Formula & Symmetry & Case & Method & Result & lab value \\
\hline
SrAl2Si2 & P-3m1, trigonal & +1% uniaxial strain along [0001] & GGA-PBEsol & a 4.170 Å; lattice constant c 7.402 Å; theoretical density 2.945 g cm⁻³; mean nearest-neighbour (NN) spacing 2.646 Å; minimum first-shell distance around Al 2.519 Å; longest center-to-vertex distance in the Al coordination polyhedron 2.592 Å & unstrained SrAl2Si2 (P-3m1): a = 4.183, c = 7.41 Å (single crystal, 90 K, single-crystal diffraction) \\
hafnium silicate & I41/amd, tetragonal & +2.4% uniaxial strain along [100] & GGA-PBE & min. optical phonon freq. at Γ (imag. as negative) 146.8 cm-1 & - \\